PET-OMAD-S (machine-learned potential) run on SrWO3 [Pm-3m] finished: modulus of rigidity (Hill average) = 60.05 GPa, E_Hill = 164.2 GPa, elastic tensor component C11 = 377.5 GPa, elastic tensor component C12 = 119.6 GPa, elastic tensor component C44 = 33.96 GPa, ν (Hill average) = 0.367
DFT-PBEsol run on rock-salt NaBr [Fm-3m] (remark: without LO-TO splitting) finished: highest-frequency Γ mode without LO–TO splitting = 136 cm⁻¹; vs observed: NaBr (Fm-3m): highest zone-centre phonon 135 cm⁻¹ (film, far-infrared transmission)